[AM05] rock-salt LaP (space group Fm-3m), +2.4% shear strain between [110] and [001] (remark: doubtful): density of states within about 0.2 eV of the Fermi energy = 0.118 states/eV per atom
[r2SCAN meta-GGA] Ag3Cu3Sn2 (space group R-3m) (remark: doubtful: it includes the strain energy of another functional's geometry): formation energy = 0.13 eV/atom
[SevenNet-0 (machine-learned potential)] zircon-type thorium orthogermanate, uniaxial [100] strain of -3%: V/N = 14.4 Å³ per atom [experimental value: unstrained ThGeO4 (I41/amd): volume = 14.24 Å³/atom (diffraction)]
[SevenNet-l3i5 (machine-learned potential)] lead ferrotantalate (Pb2FeTaO6) (space group Fm-3m), uniaxial [111] strain of +3% (remark: not the ground state): energy difference ΔE with respect to the unstrained lattice = 7.166 meV/atom, tension-positive uniaxial stress = 5.802 GPa
[GW (G0W0 from LDA)] zinc-blende indium monophosphide, ε = -3% along [110], all other strain components zero: calculated E_gap = 1.03 eV [experimental value: unstrained InP (F-43m): band gap = 1.35 eV (300 K)]
[PET-OMat-S (machine-learned potential)] Cu3Bi (space group Fm-3m): V/N = 16.3 Å³ per atom
[r2SCAN meta-GGA] RuAl2 (space group I4/mmm): V/N = 13.7 Å³ per atom
[LAK] wurtzite manganous oxide, spin-paired calculation: density of states within about 0.4 eV of the Fermi energy = 0.634 states/eV per atom
[PW91] ScCoSi (space group Pnma), uniaxial [100] strain of -2.25% (remark: doubtful: the average over energy may be far from the value at the Fermi level itself, and can even change the other way): density of states within about 0.4 eV of the Fermi energy = 0.530 states/eV per atom
[PBE+D3(BJ)] GeSi3O8 (space group C2), -1% biaxial strain in the (001) plane: harmonic mean of the directional hole effective masses = 2.507 m_e
[PBEsol+SOC] NbAg (space group Cmmm): density of states within about 0.2 eV of the Fermi energy = 0.751 states/eV per atom, Fermi-surface average of vF = 5.443 10⁵ m/s
[PET-OMAD-S (machine-learned potential)] Ta3NbCN3 (space group Cm): V/N = 13.1 Å³ per atom
[GGA-PBE] NaCu3S2 (space group C2/m) (remark: doubtful): harmonic mean of the directional hole effective masses = 0.881 m_e
[GGA-PBE] AlInGa2O6 (space group R3), on the lattice of ScInGa2O6 (remark: doubtful): harmonic mean of the directional hole effective masses = 1.835 m_e
[CHGNet 0.3.0 (machine-learned potential)] ordered CdS0.5Se0.5 (space group P-4m2): polycrystalline shear modulus in the Voigt-Reuss-Hill approximation = 7.72 GPa, modulus of elasticity (Hill average) = 21.98 GPa, C11 = 54.93 GPa, C12 = 41.14 GPa, C13 = 47.12 GPa, C33 = 54.58 GPa
[SevenNet-0 (machine-learned potential)] TaW2 (space group Fmmm), +1.5% biaxial strain in the (001) plane, other dimensions held: energy difference ΔE with respect to the unstrained lattice = 12.84 meV/atom, direction-averaged in-plane stress σip (positive for tension) = 7.856 GPa
[PW91] Ag2InSbO5 (space group P4mm): density of states within about 0.2 eV of the Fermi energy = 0.588 states/eV per atom
[DFT-LDA] InAgO (space group Cmme): V/N = 17.1 Å³ per atom
[GGA-PBE] ψ-Au3In2, (0001) in-plane biaxial strain of +1.2%: V/N = 22.4 Å³ per atom
[GGA-PBEsol] MnFeCo (space group I4mm), uniaxial [100] strain of -2%: V/N = 11.0 Å³ per atom
[GGA-PBE] ordered In1.5Al0.5O3 (space group R3), (10-10) in-plane biaxial strain of -2.4%: energy difference ΔE with respect to the unstrained lattice = 12.07 meV/atom, direction-averaged in-plane stress σip (positive for tension) = -6.583 GPa
[HSE06 hybrid DFT] wurtzite InAs (space group P63mc): calculated E_gap = 0.47 eV [experimental value: InAs (wurtzite, P63mc): band gap = 0.44 eV (nanostructure, 300 K, polarized photocurrent spectroscopy)]
[GGA-PBEsol] Ru3Ir2Co (space group C2/m), (100) in-plane biaxial strain of -0.5%: a-axis lattice constant = 8.808 Å, b lattice parameter = 2.646 Å, unit-cell parameter c = 7.393 Å, ρ = 15.90 g/cm3, average nearest-neighbor distance ⟨dNN⟩ = 2.589 Å, minimum first-shell coordination distance d_min of Co = 2.577 Å
[PBE+D3(BJ)] hexagonal cadmium(II) telluride, uniaxial [0001] strain of -0.5%: calculated direct band gap = 0.743 eV [experimental value: CdTe (P63mc): band gap = 1.47 eV (film, UV-Vis absorption)]
[GGA-PBEsol] PdPb4 (space group Ccce), uniaxial [010] strain of +1%: V/N = 27.0 Å³ per atom
[PBE+D3] Li7Au2N3 (space group R-3m): softest optical mode frequency at q = 0 (negative if unstable) = -210.3 cm-1
[PET-OMat-S (machine-learned potential)] NiCu3Al (space group R3m): polycrystalline shear modulus in the Voigt-Reuss-Hill approximation = 51.75 GPa, modulus of elasticity (Hill average) = 138.3 GPa, C11 = 214.4 GPa, C12 = 102.9 GPa, C13 = 95.99 GPa, C33 = 250.6 GPa
[r2SCAN meta-GGA] Na2NBr (space group P-6m2): calculated E_gap = 0.00 eV
[PBEsol+D3] ZnSnO2 (space group P4mm) (remark: doubtful: it includes the strain energy of another functional's geometry): formation energy = -1.18 eV/atom
[GGA-PBEsol] PbPdCo2O4 (space group P2/m), uniaxial [010] strain of -0.75%: density of states within about 0.2 eV of the Fermi energy = 0.310 states/eV per atom, energy difference ΔE with respect to the unstrained lattice = 0.596 meV/atom, tension-positive uniaxial stress = -2.054 GPa
[PBE+SOC] Li2AsPS6 (space group Cm): electron band mass = 2.50 m_e
[GFN1-xTB (tight binding)] Ge2Si (space group I-4m2), (110) in-plane biaxial strain of +1%: V/N = 23.8 Å³ per atom